Crystal  Space group  System  measured  Method  Remark  Result
cubic Y$_{3}$Cu$_{3}$Sb$_{4}$  I-43d  -  -  r2SCAN0  -  computed direct gap E$_{g}$^dir 1.32 eV; computed electronic band gap E$_{g}$ with SOC included 1.13 eV; ρ 7.19 g cm⁻³; formation energy ΔE$_{cp}$ relative to the most competing phases -15 meV per atom
sulvanite Cu3NbS4  P-43m  -  -  r²SCAN  -  phonon thermal conductivity κ$_{ph}$ in the direction where it is highest, from the Boltzmann equation with r2SCAN at 300 K 4.24 W m⁻¹ K⁻¹
trigonal InS  P3m1  -  -  r2SCAN with independent particles and HSE06's gap  -  polarization anisotropy of the absorption onset 0.07 eV; ε$_{∞}$ (IPA) 6.82; photovoltaic efficiency limit for an absorber thickness of 500 nm 6.9 %; α(589 nm) 0.00 per μm
monoclinic GaAl$_{3}$N$_{4}$  Cm  -  -  r²SCAN  -  magnetization M 0.00 μB/atom
cubic ZnIn$_{5}$S$_{8}$  F-43m  -  -  r2SCAN+rVV10  -  bulk elastic modulus 73 GPa
CdAlSbTe  Cc  -  -  HSEsol  -  E$_{f}$ -0.36 eV/atom
tetragonal Ga$_{2}$TeSe$_{2}$  I4$_{1}$md  -  -  r2SCAN with independent particles and HSE06's gap, at long wavelengths  -  independent-particle birefringence Δn in the long-wavelength limit 0.003; static refractive index in the independent-particle approximation 2.57
monoclinic Hg$_{2}$Zn$_{2}$TeS$_{3}$(1 0 0) surface  C2  -  -  r2SCAN+rVV10  -  specific surface energy 0.46 J m-2
trigonal Mg$_{2}$In$_{2}$Se$_{5}$  P-3m1  compare: mixture  -  RPBE  -  V$_{0}$ (RPBE) 30.48 Å3/atom; energy of formation E$_{f}$ at the RPBE level -0.818 eV/atom
La2ZrO5  Pnma  -  -  Boltzmann equation in r2SCAN  -  coherence fraction κ$_{C}$/(κ$_{P}$ + κ$_{C}$) at 300 K from r2SCAN BTE calculations 30.11 %; average phonon broadening relative to mode frequency at 300 K from the BTE with the r2SCAN functional 6.76 %; r2SCAN direction-averaged lattice thermal conductivity κ$_{L}$ at 300 K 1.78 W m⁻¹ K⁻¹
orthorhombic Sc$_{6}$Ni$_{2}$Cd  Immm  -  -  r2SCAN, from the optical spectrum  -  intraband plasma frequency 1.50 eV
orthorhombic Hg$_{3}$Te$_{2}$Se  Imm2  -  -  r2SCAN+rVV10, with independent particles  -  Im(ñ) of the film at 365 nm 1.35; film refractive index at 365 nm 2.55
orthorhombic Cu$_{3}$VO$_{6}$  Cmc2$_{1}$  temperature: 300  -  Boltzmann equation in PET-OMat, on a structure that the potential relaxed and DFT didn't  -  MLIP-BTE average phonon linewidth normalized by frequency at 300 K 8.48 %
rhombohedral Gd$_{2}$PtAl$_{6}$Si$_{4}$  R-3m  -  volume = 19.64 Å³/atom (293 K, diffraction)  r²SCAN  -  V/N 19.6 Å3/atom
orthorhombic LiSc$_{2}$O$_{3}$  Immm  -  -  r²SCAN  -  r2SCAN logarithmically averaged phonon energy ħω_log 37.0 meV; defect-free London length λ$_{L}$ with the r2SCAN functional 55 nm; ξ$_{0}$ (clean limit, r2SCAN) 503 nm; relative width of the superconducting gap distribution on the Fermi surface (r2SCAN functional) 128 %; electron–phonon coupling constant times mean square phonon energy in r2SCAN 711 meV²
ordered scheelite-type Bi$_{3}$FeMo$_{2}$O$_{12}$  -  temperature: 600  -  r2SCAN+U  -  Γ$_{4ph}$/Γ$_{total}$ of heat-carrying phonons at 600 K (r2SCAN+U, BTE) 15.0 %; Λ$_{50}$ (r2SCAN+U phonon BTE, 600 K) 6.6 nm
tetragonal ScNiCu$_{2}$  I4/mmm  -  -  r²SCAN  -  magnetization M 0.00 μB/atom
orthorhombic La(CN$_{2}$)F  Cmcm  -  -  the Bethe-Salpeter equation for an X-ray absorption spectrum (on r2SCAN's bands)  -  C K-edge XANES first-peak cross section (BSE) 10.4 Mb
orthorhombic SrNb$_{2}$O$_{4}$  Pbcm  -  -  r²SCAN  -  high-frequency dielectric constant ε$_{∞}$ (r2SCAN) 7.84
tetragonal RbTlCl$_{4}$  I4$_{1}$/a  -  -  HSE  -  computed direct gap E$_{g}$^dir 3.78 eV
alpha-GaGeTe  -  scheme: MBD-FI, parts: layers  -  HSE06 without dispersion (on r2SCAN+D4's structures)  -  HSE06 exfoliation energy without dispersion correction -0.1 meV/Å^2
orthorhombic Ba$_{4}$BiS$_{2}$(0 2 3) surface  Cmcm  -  -  r²SCAN  -  specific surface energy 0.43 J m-2
SrRu2Ge2  I4/mmm  -  -  r2SCAN, intrinsic part, bands filled at 300 K  -  collinear spin Hall conductivity from r2SCAN with spins parallel to the spin current 39 ħ/e S/cm; spin Hall conductivity (r2SCAN) 100 ħ/e S/cm
cubic BeTe  F-43m  temperature: 300, mass of: Be, mass: 40.0  -  Boltzmann equation in r2SCAN, with Be's mass set to 40  -  κ$_{l}$,avg (300 K, BTE, r2SCAN, mass of one element modified) 47.64 W m⁻¹ K⁻¹; lattice thermal conductivity along the most conductive direction at 300 K (BTE, r2SCAN, atomic mass of one element changed) 47.64 W m⁻¹ K⁻¹; r2SCAN BTE phonon thermal conductivity κ$_{ph}$ in the direction of poorest heat conduction at 300 K, with one element assigned a different mass 47.64 W m⁻¹ K⁻¹; κ$_{lat}$ anisotropy ratio (max/min) at 300 K from the r2SCAN phonon BTE with mass substitution on a single element 1.00; mean phonon thermal conductivity of the isotopically pure crystal at 300 K from the Boltzmann transport equation in r2SCAN, with the mass of one element altered 52.12 W m⁻¹ K⁻¹; mean phonon Γ/ω at 300 K (r2SCAN BTE, atomic mass of one species altered) 0.39 %
orthorhombic Th$_{5}$Ge$_{4}$Se(0 0 1) surface  Immm  -  -  r²SCAN  -  work function Φ 2.66 eV
Ti3AuN  Pm-3m  -  -  r²SCAN  -  maximum local moment m$_{max}$ 0.25 Bohr magnetons; magnetic polarization J 0.20 T; Fermi-level spin polarization magnitude 64 %; energy by which FM order is favored over the best competing order 8 meV per magnetic atom
Ta2SbO6F  Imma  (010) surface  -  r²SCAN  perhaps lowered by a distortion  specific surface energy 0.42 J m-2
monoclinic Na$_{3}$Mg$_{2}$SbS$_{6}$  C2/m  -  -  r²SCAN  -  bulk elastic modulus 50 GPa
tetragonal Cu$_{2}$InAlS$_{4}$  I-4  temperature: 600, bands: hse06, doping: 19  -  Boltzmann transport at a constant relaxation time (r2SCAN's bands fitted to HSE06's, with spin-orbit coupling)  -  p-type Seebeck coefficient S (10¹⁹ cm⁻³, 600 K, CRTA) 542 μV/K; hole conductivity effective mass at 600 K and a carrier concentration of 10¹⁹ cm⁻³ 1.31 m0; Fermi surface complexity factor at a hole concentration of 10¹⁹ cm⁻³ and 600 K 4.2; maximum p-type power factor at 600 K (τ = 10 fs) 51.6 μW/(cm K²); (S²σ)_max for hole doping along the highest-PF axis (CRTA, τ = 10 fs, T = 600 K) 57.0 μW/(cm K²); thermoelectric power factor (PF) anisotropy ratio, best/worst axis, with hole doping optimised for the best axis (T = 600 K) 1.2
orthorhombic SiTe  Pnma  -  -  HSE06+D3  -  highest Γ-point phonon frequency without LO–TO splitting (HSE06) 292 cm-1; HSE06-calculated ratio of the strongest infrared line's strength to the summed strength of all lines 39 %; IR intensity of the strongest mode (HSE06) 317 km/mol per formula unit; volume-normalized sum of all IR mode intensities calculated with HSE06 16.19 km/mol per Å³; ν (strongest IR line, HSE06) 232 cm-1
Bi2TiO5  Cmc21  gap: HSE06, wavelength: 589, thickness: 500  -  r2SCAN with independent particles and HSE06's gap  -  polarization anisotropy of the absorption onset 0.55 eV; α(589 nm) 0.00 per μm; photovoltaic efficiency limit for an absorber thickness of 500 nm 0.0 %; ε$_{∞}$ (IPA) 4.70; Abbe number 22.8
Ba3TaAs3O  Pnma  temperature: 300  -  Boltzmann equation in PBEsol  -  PBEsol-BTE ⟨κ$_{lat}$⟩ at 300 K 1.80 W m⁻¹ K⁻¹; PBEsol Boltzmann-transport lattice thermal conductivity κ$_{l}$ along the lowest-κ direction at 300 K 1.18 W m⁻¹ K⁻¹; PBEsol-BTE phonon thermal conductivity anisotropy factor (maximum/minimum) at T = 300 K 1.91; mean relative phonon linewidth at 300 K (BTE, PBEsol) 1.42 %; κ$_{C}$/(κ$_{P}$ + κ$_{C}$) at T = 300 K (PBEsol phonon BTE) 7.30 %